DFT results

## α-cristobalite SiO2 [P41212], neutral O interstitial, 24-atom cell
DFT (LDA) results
theoretical maximum gap around the Fermi energy: 4.242 eV
theoretical gap between the highest occupied and lowest unoccupied levels: 4.242 eV
experimental value: undoped SiO2 (amorphous, fused silica): band gap = 8.9 eV

## Ga2SeS [P-6m2]
DFT-r2SCAN results
theoretical maximum gap around the Fermi energy: 1.524 eV
theoretical gap between the highest occupied and lowest unoccupied levels: 1.524 eV

## defect chalcopyrite ZnGa2Te4 [I-4], neutral Te-on-Zn antisite, 35-atom cell
DFT-PBE results
theoretical maximum gap around the Fermi energy: 0.589 eV
theoretical gap between the highest occupied and lowest unoccupied levels: 0.589 eV
experimental value: undoped ZnGa2Te4 (defect chalcopyrite, I-4): band gap = 1.35 eV (298 K)

## tetragonal BaTiO3 [P4mm]
HSEsol results
theoretical maximum gap around the Fermi energy: 3.239 eV
theoretical gap between the highest occupied and lowest unoccupied levels: 3.239 eV
experimental value: band gap = 3.22 eV (perovskite)

## CdMgZn2S4 [P3m1], neutral Mg vacancy, 32-atom cell
DFT (LDA) results
remark: doubtful: the moment doesn't fit the electron count, so bands are partly filled on this k-mesh
theoretical maximum gap around the Fermi energy: 1.539 eV
theoretical gap between the highest occupied and lowest unoccupied levels: 0.000 eV

## BN [Fmm2], neutral B-site vacancy, 24-atom cell
TASK results
theoretical maximum gap around the Fermi energy: 2.690 eV
theoretical gap between the highest occupied and lowest unoccupied levels: 0.000 eV
experimental value: undoped BN (hexagonal, P63/mmc): band gap = 5.97 eV (single crystal)

## ordered CdSe₀.₄Te₀.₆ [Cm], neutral antisite Cd on the Te sublattice (site 3 of 3), 30-atom cell
RPBE results
theoretical maximum gap around the Fermi energy: 0.532 eV
theoretical gap between the highest occupied and lowest unoccupied levels: 0.369 eV
experimental value: undoped CdSe0.4Te0.6 (alloy): band gap = 1.32 eV (minimum of gap versus composition)

## ZnSnP₂ [P4̄m2]
PBEsol+D3(BJ) results
theoretical maximum gap around the Fermi energy: 0.377 eV
theoretical gap between the highest occupied and lowest unoccupied levels: 0.377 eV
experimental value: ZnSnP2 (chalcopyrite, I-42d): band gap = 1.45 eV

## NaLiNb₂Br₁₂ [Pc], S substituting for Br (site 4 of 12), 1 in 24
HSEsol results
theoretical maximum gap around the Fermi energy: 1.131 eV
theoretical gap between the highest occupied and lowest unoccupied levels: 1.104 eV
net μ_spin per cell: 1 Bohr magnetons
largest single-site spin moment (m_max): 0.367 Bohr magnetons

## WS₂, freestanding sheet, under +1.2% of biaxial strain in its plane
HSEsol results
theoretical maximum gap around the Fermi energy: 2.349 eV
theoretical gap between the highest occupied and lowest unoccupied levels: 2.349 eV

## WMoS2Se2 [P-6m2], neutral S vacancy, 24-atom cell
HSE06@PBE results
theoretical maximum gap around the Fermi energy: 0.777 eV
theoretical gap between the highest occupied and lowest unoccupied levels: 0.777 eV
experimental value: WMoS2Se2 (alloy, P63/mmc): optical gap = 1.74 eV (nanostructure, UV-Vis absorbance)

## ZrSnS₂Se₂ [P3m1], neutral antisite Zr on the Sn sublattice, 24-atom cell
HSE06@PBE results
theoretical maximum gap around the Fermi energy: 0.788 eV
theoretical gap between the highest occupied and lowest unoccupied levels: 0.788 eV

## ordered Al₁.₅Ga₀.₅O₃ [R3], Mo substituting for Al (site 3 of 3), 1 in 12
PBE0@PBE results
remark: doubtful
theoretical maximum gap around the Fermi energy: 3.800 eV
experimental value: Al1.5Ga0.5O3 (alloy, R-3c): band gap = 7.88 eV (film, XPS energy-loss onset)

## Cd₅HgS₆ [P3m1], As substituting for S (site 1 of 6), 1 in 18
DFT (LDA) results
theoretical maximum gap around the Fermi energy: 0.282 eV
theoretical gap between the highest occupied and lowest unoccupied levels: 0.000 eV

## LiGaSe₂ [I4̄2d], Mg substituting for Li, 1 in 8
DFT-r2SCAN results
theoretical maximum gap around the Fermi energy: 2.447 eV
theoretical gap between the highest occupied and lowest unoccupied levels: 0.000 eV
experimental value: undoped LiGaSe2 (I-42d): band gap = 3.4 eV (powder, optical band gap)

## K₂Sb₂ZrS₆ [P3̄], neutral antisite S on the Sb sublattice, 33-atom cell
HSE06@PBE results
remark: doubtful
theoretical maximum gap around the Fermi energy: 1.002 eV